Calculated properties

Formula & Space group & Functional & Remark & Result & experiment \\
\hline
Bi2S5Te & Cmcm & r2SCAN and r2SCAN+rVV10 & has imaginary modes & high-frequency dielectric constant 14.8; refraction index 3.84; Δn 2.551; sub-gap reflectivity R 0.345; optical polarizability 47.7 Å³ per formula unit; highest longitudinal-optic (LO) polar mode frequency 378 1/cm & - \\
Cd2CuO8P2 & P-1 & HSE06 & - & high-frequency dielectric constant 2.99; refraction index 1.73; Δn 0.097; sub-gap reflectivity R 0.072; optical polarizability 15.7 Å³ per formula unit & - \\
Li3Ta7O19 & P63/m & r2SCAN & has imaginary modes & high-frequency dielectric constant 4.96; refraction index 2.23; Δn 0.040; sub-gap reflectivity R 0.145; optical polarizability 45.7 Å³ per formula unit; highest longitudinal-optic (LO) polar mode frequency 999 1/cm & - \\
CuF6GaSr & C2 & HSE06 & - & high-frequency dielectric constant 2.16; refraction index 1.47; Δn 0.031; sub-gap reflectivity R 0.036; optical polarizability 8.61 Å³ per formula unit & - \\
tetragonal silver gallium disulfide & - & HSE06 & - & high-frequency dielectric constant 5.73; refraction index 2.39; Δn 0.055; sub-gap reflectivity R 0.169; optical polarizability 12.6 Å³ per formula unit & electronic permittivity = 5.7 (optical reflectivity), refractive index = 2.32 (chalcopyrite), size of the birefringence = 0.053 (single crystal, negative uniaxial) \\
nickel ultraphosphate & P21/c & r2SCAN+U and HSE06 & - & high-frequency dielectric constant 2.44; vibrational part of the static dielectric constant 2.24; refraction index 1.56; Δn 0.033; sub-gap reflectivity R 0.048; optical polarizability 16.1 Å³ per formula unit & - \\
GeSe2Sr & Pmc21 & r2SCAN and r2SCAN+rVV10 & - & high-frequency dielectric constant 9.65; vibrational part of the static dielectric constant 12.7; refraction index 3.11; Δn 0.823; sub-gap reflectivity R 0.263; optical polarizability 18.3 Å³ per formula unit & - \\
HfO6ScTa & P42nm & r2SCAN & - & high-frequency dielectric constant 4.67; vibrational part of the static dielectric constant 26.1; refraction index 2.16; Δn 0.119; sub-gap reflectivity R 0.135; optical polarizability 14.3 Å³ per formula unit & - \\
AsF6In & R-3 & r2SCAN & - & high-frequency dielectric constant 2.57; refraction index 1.60; Δn 0.015; sub-gap reflectivity R 0.054; optical polarizability 9.92 Å³ per formula unit; highest longitudinal-optic (LO) polar mode frequency 714 1/cm & - \\
BaSrCaMoO6 & F-43m & r2SCAN & has imaginary modes & high-frequency dielectric constant 4.37; refraction index 2.09; Δn 0.000; sub-gap reflectivity R 0.124; optical polarizability 18.2 Å³ per formula unit; highest longitudinal-optic (LO) polar mode frequency 760 1/cm & - \\
Cd2STe & I-42d & HSE06 & - & high-frequency dielectric constant 6.21; refraction index 2.49; Δn 0.016; sub-gap reflectivity R 0.183; optical polarizability 17.8 Å³ per formula unit & - \\
La2Mn2O3Se2 & I4/mmm & r2SCAN and PBEsol+U & - & high-frequency dielectric constant 6.86; vibrational part of the static dielectric constant 20.6; refraction index 2.62; Δn 0.101; sub-gap reflectivity R 0.200; optical polarizability 25.5 Å³ per formula unit & - \\